Calculated properties

Crystal	Space group	System	measured	Method	Remark	Result
monoclinic WNbGe₂Si₂	C2/m	-	-	DFT (PBEsol)	-	minimum optical phonon frequency ω_min at the Γ point (imaginary modes negative) 156.5 cm-1; λ_e-ph 0.230; 300 K electron mean free path 11.66 nm
monoclinic tungsten hafnium silicide WHfSi₂	P2₁/m	-	-	DFT (PBEsol)	-	minimum optical phonon frequency ω_min at the Γ point (imaginary modes negative) 97.24 cm-1; λ_e-ph 0.365; 300 K electron mean free path 6.966 nm
Mg5ZnS2Se2Te2	P1	-	-	DFT (PBEsol)	-	E_form -1.0 eV/atom
orthorhombic B₄AlSb₃As₂	Imm2	-	-	r2SCAN meta-GGA	-	density of states N(E) averaged over approximately E_F ± 0.2 eV 0.064 states/eV per atom
orthorhombic indium vanadate	-	-	volume = 13.53 Å³/atom (diffraction)	r2SCAN+rVV10	-	average volume per atom 13 Å3/atom
tetragonal copper mercury aluminum sulfide CuHg₂AlS₄	I-4	-	-	HSE06 hybrid DFT	-	theoretical minimum direct energy gap 1.378 eV
tetragonal Ca-Zr-Pd compound CaZrPd₂	P4/mmm	-	-	LDA (VWN)	-	density of states N(E) averaged over approximately E_F ± 0.2 eV 0.651 states/eV per atom
rhombohedral CuSiTe₃	R-3	-	-	optPBE-vdW	-	density of states N(E) averaged over approximately E_F ± 0.4 eV 0.655 states/eV per atom
LiBiTi2O6	P4mm	-	-	vdW-DF3-opt1	doubtful: the cell is unstable against strain in DFT	single-crystal elastic constant C44 1.61 GPa; VRH Poisson's ratio 0.390
tetragonal ordered CsBaAs₀.₅Sb₀.₅	P4mm	P = 1 GPa	-	r2SCAN meta-GGA	-	minimum optical phonon frequency ω_min at the Γ point (imaginary modes negative) 25.26 cm-1; relative permittivity ε_r (electronic contribution, averaged over directions) 6.055; directionally averaged long-wavelength refractive index 2.461
monoclinic AgSeO₃	P2₁/m	ε_biax = +1.5% in the (001) plane	-	r2SCAN meta-GGA	-	average volume per atom 13 Å3/atom
monoclinic barium copper cadmium sulfide Ba₂Cu₂Cd₂S₅	C2/m	-	-	r2SCAN meta-GGA	-	shortest Cu–neighbor distance in the first coordination shell 2.282 Å; maximum first-shell Cu–neighbour separation r_max 2.298 Å
cubic V-Rh compound VRh	Pm-3m	-	-	optPBE-vdW	-	density of states N(E) averaged over approximately E_F ± 0.2 eV 1.588 states/eV per atom; mean Fermi velocity ⟨v_F⟩ 2.886 10⁵ m/s; spin polarization around the Fermi energy 53.65 %; highest spin magnetic moment among all atomic sites 1.276 Bohr magnetons
monoclinic ordered In₀.₅Ga₀.₅As₀.₂₅P₀.₅Sb₀.₂₅	P2	ε_biax = -1% in the (100) plane	-	MACE-MPA-0 (machine-learned potential)	without LO-TO splitting	ω_max(Γ) 309 cm-1
Fe2Ga2S5	P-3m1	-	-	r2SCAN+rVV10	not the ground state; without LO-TO splitting	ω_max(Γ) 442 cm-1
CsSr2O6I	R-3	-	-	HSE06 hybrid DFT	-	theoretical minimum direct energy gap 4.581 eV
cubic lutetium aluminum oxide Lu₃AlO	Pm-3m	-	-	MACE-MPA-0 (machine-learned potential)	-	highest phonon frequency at q = 0 for the cell used in the calculation 290.3 cm-1
CuAlS2	P-4m2	-	CuAlS2 (I-42d): volume = 18.38 Å³/atom (diffraction)	PBEsol+D3	-	average volume per atom 18 Å3/atom
orthorhombic LaGeN₂F	Cmcm	-2.4% uniaxial deformation along [100]	-	r2SCAN meta-GGA	-	minimum optical phonon frequency ω_min at the Γ point (imaginary modes negative) 57.29 cm-1
tetragonal Ta-V compound Ta₂V	I4/mmm	-	-	DFT-LDA	-	density of states N(E) averaged over approximately E_F ± 0.2 eV 1.450 states/eV per atom; mean Fermi velocity ⟨v_F⟩ 4.155 10⁵ m/s
monoclinic strontium magnesium sulfide Sr₅MgS₆	C2/m	-1.2% uniaxial deformation along [010]	-	HSE06 hybrid DFT	-	minimum optical phonon frequency ω_min at the Γ point (imaginary modes negative) 92.06 cm-1
In2GaAlP4	Cm	-	-	PET-OMAD-S (machine-learned potential)	-	minimum optical phonon frequency ω_min at the Γ point (imaginary modes negative) 57.22 cm-1
tetragonal ordered Sn₀.₁₂₅Si₀.₈₇₅	I-42m	P = 1 GPa	-	HSE06 hybrid DFT	-	theoretical minimum direct energy gap 1.169 eV
rhombohedral Mo-Pt compound Mo₄Pt	R-3m	-	-	r2SCAN meta-GGA	-	density of states N(E) averaged over approximately E_F ± 0.2 eV 0.765 states/eV per atom